Benchmark for C4H10BaN8O6 (P-1)

Volume. Calculations give 9.81 Å³/atom with r2SCAN+rVV10. Experiment gives 10.22 Å³/atom (153 K, diffraction).